First-principles data

## NbCoSi2 (P4/mmm, no. 123)
r²SCAN results
enthalpy of formation: -0.2 eV per atom

## HfZr2TiN4 (Pmm2, no. 25), +1% biaxial strain parallel to (001)
r²SCAN results
cell volume per atom: 11 A^3/atom

## TiNiGeSi (Pm)
GGA-PBEsol results
lattice parameter a: 5.944 Å
b-axis length: 2.892 Å
unit cell dimension c: 6.495 Å
mass per unit volume: 6.168 g/cc
avg. NN distance r_NN: 2.413 Å
conventional unit cell angle β: 91.45 deg

## SnPbSeTe (Pmn21, no. 31), pressurized to 1.5 GPa
rev-vdW-DF2 results
electron band mass: 0.20 m₀

## cobalt blue (CoAl2O4), +3.6% biaxial strain parallel to (001)
PET-OMat-S (machine-learned potential) results
remark: without LO-TO splitting
highest-frequency Γ mode without LO–TO splitting: 713 1/cm
expt.: unstrained CoAl2O4 (Fd-3m): highest zone-centre phonon 755 cm⁻¹ (single crystal, Raman)

## zincblende gallium arsenide, +1% biaxial strain parallel to (110)
MACE-MPA-0 (machine-learned potential) results
remark: without LO-TO splitting
highest-frequency Γ mode without LO–TO splitting: 244 1/cm
expt.: unstrained GaAs (F-43m): highest zone-centre phonon 267.5 cm⁻¹ (zone-centre TO phonon)

## NbAg (Pmma)
r²SCAN results
mass per unit volume: 9.613 g/cc
avg. NN distance r_NN: 2.754 Å
lattice parameter a: 4.746 Å
b-axis length: 2.754 Å
unit cell dimension c: 5.307 Å
average Ag-site bond length (12 nearest neighbors): 2.913 Å

## PbRuO3S (Amm2, no. 38)
GGA-PBEsol results
lattice parameter a: 3.428 Å
b-axis length: 6.553 Å
unit cell dimension c: 7.759 Å
mass per unit volume: 7.399 g/cc
avg. NN distance r_NN: 2.047 Å

## Nb2WMoS8 (P3m1, no. 156), +3% biaxial strain parallel to (0001)
PBE+D3(BJ) results
remark: doubtful
DOS within ~0.4 eV of E_F: 0.364 states/eV per atom

## cubic calcium ruthenium trioxide (Pm-3m, no. 221)
GGA-PBEsol results
enthalpy of formation: -1.8 eV per atom

## SnPb2S3 (I4/mmm, no. 139), uniaxially strained by +1.5% along [001], zero transverse strain
DFT-LDA results
strain energy per atom: 2.635 meV/atom
uniaxial tensile stress (negative in compression): 2.252 GPa

## GaAlSbBi (P3m1, no. 156), +1.5% biaxial strain parallel to (0001)
GGA-PBE results
remark: without LO-TO splitting
highest-frequency Γ mode without LO–TO splitting: 291 1/cm

## TaPtS4 (P2/m), at 1 GPa
PBE+D3(BJ) results
cell volume per atom: 19 A^3/atom

## Ba3BPO7 (P63mc)
TPSS results
calculated energy band gap: 4.0 eV

## marcasite-type ruthenium diantimonide (Pnnm, no. 58), +1.2% biaxial strain parallel to (001)
PET-MAD-S 1.6+D3(BJ) (machine-learned potential) results
cell volume per atom: 22 A^3/atom
expt.: unstrained RuSb2 (Pnnm): volume 21.05 Å³/atom (diffraction)

## VAlO3 (R32, no. 155)
GGA-PBEsol results
cell volume per atom: 9 A^3/atom